Formula & Space group & expt. & Theory & Result \\
\hline
cubic ReO$_3$ & #221 & plasma energy 5.5 eV & r2SCAN, from the Fermi surface & mean plasma frequency 5.86 eV \\
NbO(PO$_4$) & #44 & - & r2SCAN, harmonic & lowest optical phonon at Γ (negative if imaginary) by r2SCAN 41 cm⁻¹; highest phonon at Γ without the LO shift by r2SCAN 1088 cm⁻¹; lowest phonon among the waves that double the cell (negative if imaginary) by r2SCAN 69 cm⁻¹; most imaginary phonon (negative, or 0 if there is none) by r2SCAN 0 cm⁻¹; top of the phonon spectrum by r2SCAN 1221 cm⁻¹; mean phonon frequency by r2SCAN 490 cm⁻¹ \\
LuCu$_2$Si$_2$ & #139 & - & r²SCAN & resistivity at 300 K of a square wire 8 nm wide in r2SCAN 33.6 μΩ cm \\
KNbOBr$_4$ & #5 & - & r2SCAN+rVV10 & magnetic moment 0.00 μB/atom \\